Computed values

| compound | space group | experimental value | theory | result |
|---|---|---|---|---|
| Rb3PdH5 | P4/mbm | volume = 20.24 Å³/atom (diffraction) | DFT-r2SCAN | volume 20.0 Å³ per atom |
| LiCa2CeTe4 | P2/m | - | r2SCAN+rVV10 | electron effective mass 0.56 electron masses |
| CuAg4In | P4/mmm | - | DFT-r2SCAN | colour CIELAB (L*) 89; colour CIELAB (a*) -2; colour CIELAB (b*) 2; colour CIELAB (C*) 2 |
| Ti2CrCo | P4/mmm | - | DFT-r2SCAN | site moments (Ti) -0.14 μB; site moments (Cr) 1.93 μB; site moments (Co) -1.12 μB |
| ScIrSb | F-43m | - | DFT-r2SCAN | interband ε2 (0.5 eV) 22; interband ε2 (0.75 eV) 14; interband ε2 (1 eV) 4.7; interband ε2 (1.25 eV) 2.3; interband ε2 (1.5 eV) 1.7; interband ε2 (2 eV) 2.1 |
| C10H12N2O2 | P21 | - | r2SCAN+rVV10 shifted to the HSE06 gap | refractive index at long wavelengths 1.77; electronic permittivity 3.13; refractive index at 589 nm 1.83; birefringence at long wavelengths 0.275; birefringence at 589 nm 0.310; Abbe number 14 |
| Ca2Pd5Ga4 | Fmmm | - | DFT-r2SCAN | volume 18.8 Å³ per atom |
| MgIn2O4 | Imma | - | DFT-HSE06 | calculated least direct gap 2.97 eV; calculated band gap with spin-orbit coupling 2.98 eV |